At the PBEsol+DMFT level, trigonal V2Re2S3Te5 (P3m1) (constrained to the Mo2Re2S3Te5 lattice) shows a largest long-lived d-shell local moment in the paramagnetic state of 0.862 μB, a largest instantaneous d-shell moment m_inst of 2.055 μB and a quasiparticle mass enhancement factor m*/m_b of 1.449.

At the CAM-B3LYP level, rhombohedral BeZn4S3Se2 (R3m) shows a calculated band gap E_g of 5.41 eV.

According to HSE06, SrRhIrGe2 (I-4m2) has a density of states N(E) averaged over approximately E_F ± 0.2 eV of 0.194 states/eV per atom.

According to r2SCAN, orthorhombic IrCo2NiSi4 (Pmmm) has a calculated band gap E_g of 0.00 eV.

According to r2SCAN, orthorhombic Ca3AlNSb2 (Immm) has a ΔE_f of -1.02 eV per atom.

According to r2SCAN+SOC, rocksalt ZrN has a volume of 12.1 A^3/atom. When it is measured, the volume is 11.99 Å³/atom (diffraction).

At the HSE06 level, InCdCrBr6 (P312) shows a largest atomic spin magnetic moment of 3.048 μB.

At the HSE06 level, tetragonal Mn2IrRu2PtAl2 (P-4m2) (constrained to the Mn2IrCo2PtAl2 lattice) shows a magnetization M of 0.95 μ_B/atom.

At the r2SCAN level, orthorhombic SrCu2O3 (Cmmm) shows a longest Cu–X distance (X = first-shell neighbor) of 1.967 Å.

At the OFR2 level, hexagonal Ni3In (P6_3/mmc) (spin-paired calculation) shows a calculated band gap E_g of 0.00 eV. In experiments on Ni3In (P63/mmc), the band gap is 0 eV (a metal, no gap).

At the PBEsol level, tetragonal TaMo7 (P4/mmm) shows a volume of 15.6 A^3/atom.

At the r2SCAN level, monoclinic CaGa4O7 (C2/c) (+1% strain applied along the [010] axis) shows an a-axis lattice constant of 13.09 Å, a b of 9.239 Å, a lattice parameter c of 5.623 Å, a D_calc of 4.353 g/cm³, a mean nearest-neighbour (NN) spacing of 1.874 Å and a minimum first-shell coordination distance d_min of Ga of 1.813 Å.